Computed values

| Crystal | Space group | Case | Functional | Remark | Result | measured |
|---|---|---|---|---|---|---|
| monoclinic Sc4Y3N7 | C2/m | (001) biaxial strain, ε = -1.2% | PET-OMat-S+D3(BJ) (machine-learned potential) | - | strain energy E_s 4.746 meV/atom; mean in-plane normal stress in the tension-positive convention -5.149 GPa | - |
| MnVSb2 | P-3m1 | - | PET-OMat-S (machine-learned potential) | - | heat of formation 0.0 eV/atom | - |
| NbSe2 (niobium diselenide) | - | two-dimensional structure, -2.4% equibiaxial in-plane strain | r²SCAN | without LO-TO splitting | highest phonon wavenumber at q = 0 (without LO–TO splitting) 309 cm^-1 | - |
| La4FeRu3Si4 | I-42m | on the lattice of La4Mn3FeSi4 | GGA-PBEsol | doubtful | N(E) within ~0.4 eV of E_F 0.739 states/eV per atom | - |
| orthorhombic Ti2AlKO6 | Amm2 | fixed KAlZr2O6 cell | GGA-PBEsol | - | electron effective mass 2.06 m₀ | - |
| MgMnTe2 | P-4m2 | - | LDA | - | maximum local spin moment 4.492 μ_B | - |
| rhombohedral HgPbTe2 | R-3m | at 1 GPa | r²SCAN | - | volume per atom 31 Å³/atom | - |
| NiSi | Pmmn | - | PET-OMat-S (machine-learned potential) | - | volume per atom 12 Å³/atom | NiSi (Pnma): volume 12.10 Å³/atom (diffraction) |
| cubic perovskite ETO | - | at 6 GPa | GGA-PBEsol | - | net magnetization 1.4 μB/atom | EuTiO3 (perovskite, slightly tetragonal at low temperature, I4/mcm) at ambient pressure: saturation moment per atom 1.346 μB (powder, SQUID magnetometry) |
| monoclinic Cd4S2SeTe | Pm | - | PET-OMAD-S (machine-learned potential) | - | volume per atom 28 Å³/atom | - |
| HfCo6Ge3Si3 | P-6m2 | at 6 GPa | r²SCAN | - | calculated bandgap 0.0 eV | - |
| TmAgGe | P-62m | -1.5% biaxial strain in the (0001) plane | LDA | - | N(E) within ~0.2 eV of E_F 3.896 states/eV per atom; spin polarization near E_F -88.84 %; maximum local spin moment 1.372 μ_B; strain energy E_s 3.328 meV/atom; mean in-plane normal stress in the tension-positive convention -2.065 GPa | unstrained TmAgGe (hexagonal distorted kagome, P-62m): ordered moment 6.3 μB (single crystal, for Tm, 2 K, single-crystal neutron diffraction refinement) |
| rhombohedral TaPb2LaO6 | R-3 | R-3 ordering, 73% unlike pairs | GGA-PBE | - | cell parameter a 6.222 angstrom; c-axis lattice parameter 14.25 angstrom; mass density 8.656 g/cm³; average distance from each atom to its closest neighbor 2.175 angstrom | - |
| hexagonal MoW3S8 | P-6m2 | (0001) in-plane biaxial strain of -4.5%, no out-of-plane cell relaxation | LDA | - | calculated minimum direct band gap 1.708 eV | Mo0.25W0.75S2 (alloy, P63/mmc): optical gap 1.9 eV (1 layer, reflectance contrast at room temperature) |
| trigonal MoWSSe3 | P3m1 | - | rev-vdW-DF2 | - | volume per atom 20 Å³/atom | - |
| trigonal GaIn2As3 | P3m1 | - | GGA-PBEsol | - | heat of formation -0.2 eV/atom | - |